Calculated properties

r²SCAN+rVV10 gives a Hf dopant on a Cd site in zinc-blende CdTe (remark: the spin is unsure) a unpaired electrons (charge +2) of 0.0 and a unpaired electrons (charge +1) of 1.

RPBE on r²SCAN geometries gives Pd substituting for Ti at the cation-centred (111) coherent twin boundary in TiN in Fm-3m, cubic (remark: not checked against measurements; the reference site may not be converged; a lower structure may be missing) a segregation energy (on the site nearest the fault plane, negative if bound) of -0.521 eV.

HSE06 on r²SCAN+rVV10 geometries gives m-phase ZrO2 (P21/c), uncompensated V_O site fraction 1.56% (clamped to the polar phase's (001) plane at 0% biaxial strain, in its own lowest orientation, Zr32O63 cell) (remark: not checked against measurements) an energy relative to the polar Pca21 film of -48.6 meV per formula unit.

harmonic transition-state theory on r²SCAN+rVV10//rev-vdW-DF2 gives the reaction Rh(acac)(cod)* → Rh(cyclo[CH2CH2CHCHCH2CHCHCH])(acac)* + H* on Rh(211) (acac: acetylacetonate, cod: 1,5-cyclooctadiene) (remark: the same calculation in rev-vdW-DF2 missed its lab check on barriers; the slab's lower magnetic state isn't used) a log10 of the forward rate constant in s⁻¹ (200 °C) of 10.2, a log10 of the forward rate constant in s⁻¹ (300 °C) of 10.7 and a log10 of the forward rate constant in s⁻¹ (400 °C) of 11.1.

binary-encounter-Bethe (BEB) theory on G0W0 levels//ωB97X-D3(BJ) gives gaseous RuF2(CO)2 (name: dicarbonyldifluororuthenium) (remark: not checked against measurements; a ground state's spin is unsure) a total electron-impact ionization cross section at 12 eV of 0.241 Å², a total electron-impact ionization cross section at 15 eV of 1.00 Å², a total electron-impact ionization cross section at 20 eV of 3.22 Å², a total electron-impact ionization cross section at 30 eV of 7.32 Å², a total electron-impact ionization cross section at 50 eV of 11.3 Å² and a total electron-impact ionization cross section at 70 eV of 12.8 Å².

r²SCAN+rVV10 on rescaled r²SCAN geometries predicts that O trapped at a vacancy of Ta in TaB2 in P6/mmm (remark: not checked against measurements; the real crystal is probably full of vacancies, unlike this ideal one) has a log10 of the vacancies per host atom needed to trap half of the O (100 °C) of -14.0, a log10 of the vacancies per host atom needed to trap half of the O (400 °C) of -8.1 and a log10 of the vacancies per host atom needed to trap half of the O (800 °C) of -5.5.

r²SCAN ΔSCF on r²SCAN+rVV10 geometries gives a C atom (bonded to 2 H and 2 C; one of 2 alike) of intact adsorbed BuSH on pristine NiSi(010) in the Pnma setting with b as the smallest lattice parameter (coverage 0.89 per nm²) (remark: its lab check passed, but had no case like this; the thin slab distorts; the surface is metastable, as it has a lower form; at best metastable, as a reacted form is lower; the hole is probably overscreened in this small cell) a core-level C 1s binding energy (from the Fermi level, calibrated to one measured line) of 285.06 eV.

HSE06 at r²SCAN's lattice gives N on O's site next to Si on Hf's site in HfO2 in Pca21 (charge -1, at a 4-fold site of O, C1 symmetry, local vibrational mode: the 2nd highest of 3, mainly a stretch of O-Si) (remark: its lab check passed, but had no case like this; the structure may be metastable in r2SCAN) a harmonic wavenumber of 856 cm-1.

PBEsol predicts that the bismuth impurity atom on the (111) facet of Cu in Fm-3m, cubic (unreconstructed, with the A step (close-packed, with a square microfacet), on the vicinal (557) surface with terraces 12.4 Å wide, one Bi per 7.6 Å of step) (remark: the same calculation in r2SCAN+rVV10 missed its lab check) has a binding energy to the step (from its best terrace site to its best step site, positive if it gathers at steps) of 0.47 eV, a change in the step energy per length (on moving the Bi from the terrace to the step) of -63 meV/Å, a log10 of the ratio of its best step site's occupancy to its best terrace site's (dilute Boltzmann estimate at 25 °C) of 8.0, a log10 of the ratio of its best step site's occupancy to its best terrace site's (dilute Boltzmann estimate at 200 °C) of 5.1 and a log10 of the ratio of its best step site's occupancy to its best terrace site's (dilute Boltzmann estimate at 400 °C) of 3.6.

When Pt (Fm-3m) is measured, the work function is 5.65 eV (photoelectric effect and contact potential difference). RPBE on rescaled PBEsol geometries predicts that the (243) facet of Pt in Fm-3m, cubic (unreconstructed, vicinal to (111)) (remark: not checked against measurements) has a work function of 5.33 eV.

r²SCAN+rVV10 gives polar orthorhombic HfO2 (space group Pca2_1) with 6.25% of the cations replaced by Y and 6.25% by Nb (clamped to the polar phase's (001) plane at 0% biaxial strain, in its own lowest orientation, one quasi-random Hf28Y2Nb2O64 cell) (remark: not checked against measurements) a shortest edge of the pseudocubic cell of 5.030 Å, a middle edge of the pseudocubic cell of 5.056 Å and a longest edge of the pseudocubic cell of 5.240 Å.

LDA predicts that tetragonal ZrO2 (P42/nmc) (clamped to the polar phase's (101) plane at 0% biaxial strain, in its own lowest orientation) (remark: the same calculation in r2SCAN+rVV10 missed its lab check) has an energy relative to the polar Pca21 film of 11.9 meV per formula unit.

ωB97M-V//r²SCAN+rVV10 predicts that ZnEt2 adsorbed on amorphous Si3N4 with 4.3 F and 4.3 NH per nm² (coverage 0.86 per nm², intact) (remark: not checked against measurements; one small patch, and a learned potential made the glass; the surface is metastable, as it has a lower form) has an adsorption energy (negative if bound) of -0.82 eV.

rev-vdW-DF2 predicts that the surface reaction SiH2I2* → SiH2I* + I* on silicon-terminated CoSi2(111) precovered with 1.8 PF3/nm² (1.12 nm² cell) (remark: this method missed its lab check on clean surfaces' barriers; any barrier to entering the layer is left out) has an energy of the transition state relative to the gas-phase reactant of -0.10 eV.

r²SCAN predicts that an O atom (bonded to 1 In, 2 Ga and 1 Zn; to 1 In and 2 Ga without the defect; 3.71 Å from the defect) at interstitial H (charge +1; as a hydroxyl; nearest metals Zn at 2.4 Å, Ga at 2.5 Å, In at 2.7 Å, Zn at 2.8 Å and Zn at 2.9 Å) in amorphous 1:2:1 indium-gallium-zinc oxide (remark: such values missed their lab check; a learned potential made the glass; the sign means little, as η is near 1) has a quadrupole coupling C_Q of ¹⁷O of 2.65 MHz and a field-gradient asymmetry η of 0.95.

rev-vdW-DF2 gives the band of the O-H stretch of weakly hydrogen-bonded OH bonded to Si (the lower in wavenumber of 2 such; one mode per cell) at the reacting site before the step Sn-O-H* + HfCl4 → Sn-O-HfCl3* + HCl (earlier: SnCl4 binds at O-H and loses Cl as HCl, then H2O replaces the grafted group's Cl with OH, releasing HCl (three times)) on Q³ α-cristobalite SiO2(101) surface (4.9 SiOH nm⁻²) (1.6 nm² cell) (remark: such values missed their lab check in r2SCAN+rVV10) a harmonic wavenumber of 3524 cm-1.

r²SCAN gives an Y dopant on an Al site complexed with a Mg dopant on an Al site in sapphire (Al2O3) (in its lowest form at each charge) (remark: not checked against measurements) a relaxation volume (charge 0) of 16.9 Å³.

rev-vdW-DF2 predicts that the band of the skeletal bend at N bonded to two C, Hf and Ru (the lower in wavenumber of 2 such; one mode per cell) at the reacting site after the step Hf(NMe2)4 → Hf(NMe2)3* + NMe2* on clean Ru(0001) surface (1.0 nm² cell) (remark: not checked against measurements; the product may have lower forms) has an infrared intensity (per cell, field normal to the surface) of 0.6 km/mol.

HSE06 predicts that an O vacancy near the interface of SiO2 deposited on the polar faces of Al0.25Ga0.75N (1.1 Å into the amorphous SiO2 from interface 2, the N face, (000-1), of Al0.25Ga0.75N against SiO2, total charge 0, reaction: Si-Si + H2O → Si-OH + H-Si) (remark: one path at one site in one model; the bonds that change differ from those named; an end point may not be fully relaxed; the path dips below its end; the reactants have a lower arrangement; not checked against measurements) has a reaction energy (final less initial state) of 0.26 eV.

PBEsol ΔSCF on r²SCAN+rVV10 geometries predicts that a C atom (in C2H5O; bonded to 2 H, O and C) of the adsorbed product of the step OH* + EtOH → OEt* + H2O on hydroxylated β-Ga2O3(010) surface with 5.8 terminal and 5.8 bridging OH groups per nm² (coverage 0.73 per nm²) (remark: not checked against measurements; the product may have lower forms) has a core-level C 1s binding-energy shift (relative to C bonded to 2 H, O and C in gaseous EtOH) of -1.50 eV.

r²SCAN+rVV10 predicts that a polar Pca2_1 Hf0.5Zr0.5O2(111) slab between the (0001) faces of two ruthenium electrodes shorted together (6 cation planes thick, ordered alloy, hcp Ru strained to fit the film, abrupt single-domain model, polarization counted from cubic fluorite, with Sc in place of all the outermost cations and 1/2 O removed for each outermost cation at its top interface, polarized away from the top interface, at the interface that the polarization points away from) (remark: not checked against measurements; the film reconstructed here) has a distance from the film's outermost cations to the electrode's first plane of 2.79 Å, a buckling of the electrode's first plane of 0.14 Å, a Bader charge of the nearer half of the electrode of 0.61 e/nm², a mean Bader charge of the film's outermost O of -1.22 e and a greatest height of the film's O beyond its outermost cations of 1.15 Å.

DD-PBE0 on HSE06 geometries gives a Ti dopant on an Al site complexed with a Hf dopant on an Al site in 2H-AlN (charge -1, spin 3/2, about C1 symmetry, nucleus: Al with 4 N at 1.85 to 1.92 Å, 2.93 Å from the atom with the most spin) (remark: the ground state is unsure; the isotropic part lacks core polarization) an isotropic ²⁷Al hyperfine coupling a of 1.08 MHz and an axial ²⁷Al hyperfine coupling b (A∥ = a + 2b) of 2.32 MHz.

r²SCAN gives Al replacing Ni at the coincidence-site interface joining the (110) face of NiAl to the (110) face of body-centred cubic Ta (substituting on the most compressed Ni site, one antisite atom per 0.70 nm², matched at 2:3 surface cells, rotated by 0°, Ta strained by 0.1% and 0.1%) (remark: not checked against measurements; an idealized interface, with no sites tried inside the Ta) a segregation energy from a substitutional site in bulk NiAl (negative if bound) of 0.03 eV.

HSE06 ΔSCF on r²SCAN+rVV10 geometries gives an N atom (in C2H8N, which has no bond to the surface; bonded to 2 H and 2 C; donating 2 H bonds to O) of reacted HNMe2 (turned into C2H8N (with H from the slab, with no bond to the surface)) on hydroxylated anatase TiO2(001), with 4.7 terminal OH per nm² (coverage 0.78 per nm²) (remark: not checked against measurements; the real surface's full reconstruction is left out; other products may be lower) a core-level N 1s binding-energy shift (relative to N bonded to H and 2 C in gaseous HNMe2) of 2.33 eV.

r²SCAN gives a Co interstitial in rhombohedral AlLaO3 in R-3c, rhombohedral (in the lowest form on its migration path) (remark: rough, as the host's stress is far from linear; a rival form or path lies close; depends on the cell's size; not checked against measurements) a relaxation volume (charge 0) of 12.5 Å³.

r²SCAN molecular dynamics predicts that the C PKA in SiC in P6_3mc, hexagonal (4H polytype, on one of the polytype's inequivalent sites, bonded to 4 Si, 192-atom cell at 0 K, kicked along [-1 0.52 0.48 0.73], 45° from pointing at a bonded neighbour, on a line that passes 0.9 Å from the Si atom 4.3 Å ahead) (remark: not checked against measurements; from the kinematics of one head-on collision with a free atom) has a minimum H ion energy to give the threshold recoil (for any lasting damage) of 91.0 eV, a minimum He ion energy to give the threshold recoil (for any lasting damage) of 34.7 eV, a minimum B ion energy to give the threshold recoil (for any lasting damage) of 26.1 eV, a minimum F ion energy to give the threshold recoil (for any lasting damage) of 27.4 eV, a minimum Ar ion energy to give the threshold recoil (for any lasting damage) of 36.6 eV and a minimum As ion energy to give the threshold recoil (for any lasting damage) of 54.6 eV.

RPBE + a Boltzmann size-effect model gives Lu2Au2In in P4/mbm ((100) top surface, current along [001], single crystal with fully diffuse surfaces) (remark: not checked against measurements; its bulk resistivity comes from a calculation that missed its lab check; the phonons aren't converged; the lattice has imaginary phonons at 295 K in one or more functionals) a thin-film resistivity at 295 K (5 nm thick) of 26.7 μΩ cm, a thin-film resistivity at 295 K (10 nm thick) of 24.9 μΩ cm and a thin-film resistivity at 295 K (20 nm thick) of 24.0 μΩ cm.

PBEsol on r²SCAN geometries gives vacancy-assisted Hf migration in IrO2 in P4_2/mnm, tetragonal (on Ir's site, paired with a vacancy of Ir) (remark: the same calculation in r2SCAN missed its lab check; a structure wasn't relaxed in its final electronic state) an activation energy of diffusion at a fixed vacancy concentration of 4.65 eV.

PBEsol predicts that wz-GaN:Ca,Ti with 16.7% Ca and 16.7% Ti as percentages of all cation sites ((0001) film at +2% biaxial strain, one quasi-random Ga32Ca8Ti8N48 cell, lowest unconstrained path found for polarization reversal in 48 formula units) (remark: not checked against measurements) has a switching barrier of 69.1 meV per formula unit.

DD-PBE0 on HSE06 geometries gives As on N's site next to Fe on Ga's site in wurtzite GaN in P63mc (charge -1, spin 2, about C1 symmetry, nucleus: N with 4 Ga at 1.95 to 1.98 Å, 2.69 Å from the atom with the most spin) an isotropic ¹⁴N hyperfine coupling a of 4.95 MHz, an axial ¹⁴N hyperfine coupling b (A∥ = a + 2b) of 0.47 MHz, a quadrupole coupling eQVzz/h of ¹⁴N of -0.17 MHz and a net spin on the atom (in its Voronoi cell) of 0.034 electrons.

HISS gives F on N's site with added H near the interface of Al2O3 on GaN(0001) (4.7 Å into the GaN from interface 1, the Ga face, (0001), of GaN against Al2O3) (remark: one site in one model; a metastable level in HSE06; its depth differs with its charge; the same calculation in HSE06 missed its lab check) a transition level above valence band of GaN (+3/+2) of 3.06 eV and a transition level above valence band of GaN (+2/+1) of 0.51 eV.

ωB97X-D3(BJ) predicts that the reactant complex of the gas-phase ligand exchange NiCl2 + SiH3N(CH3)2 → Ni(N(CH3)2)Cl + SiH3Cl (triplet) has a Si-Cl distance (bond that the reaction forms) of 3.23 Å and a Si-Cl Mayer bond order (bond that the reaction forms) of 0.08.